First-principles data

formula & symmetry & system & method & bulk modulus K [GPa] & expt. \\
\hline
Ga3N4Y & Pm-3m & - & LDA & 195 & - \\
L12 Ag3Mg & - & - & PBE & 78 & - \\
cassiterite (tin dioxide) & - & TiO2 (rutile) type input geometry & LDA & 189 & bulk modulus 212.3 GPa (single crystal, 298 K, ultrasonic pulse superposition) \\
InBNP & P3m1 & - & r²SCAN & 137 & - \\
LaSm & P4/mmm & - & SevenNet-0 (machine-learned potential) & 30 & - \\
AlB3P4 & P-43m & - & AM05 & 135 & - \\
C2HfN4NbTa4 & P3m1 & - & MACE-MPA-0 (machine-learned potential) & 312 & - \\
ordered Zr0.25Hf0.75Si2 & Cm & - & SevenNet-l3i5 (machine-learned potential) & 130 & - \\
Br2InK & P-3m1 & - & PET-OMAD-S (machine-learned potential) & 18 & - \\
CHf3Mo3N5 & P2/m & - & PET-MAD-S 1.6 (machine-learned potential) & 251 & - \\
VRh3 & Pm-3m & - & r²SCAN & 280 & - \\
ZrAl & P4/mmm & - & PBEsol & 110 & - \\
BrCsIK & P4mm & - & PET-OMAD-S (machine-learned potential) & 10 & - \\
sulfur (S) & P3121 & - & r²SCAN & 12 & S (orthorhombic, Fddd): bulk modulus 7.7 GPa \\
CoNiRuSi6 & P3m1 & - & PET-OMat-S (machine-learned potential) & 151 & - \\
cesium hafnium chloride (Cs2HfCl6) & Fm-3m & - & MACE-MPA-0 (machine-learned potential) & 6 & - \\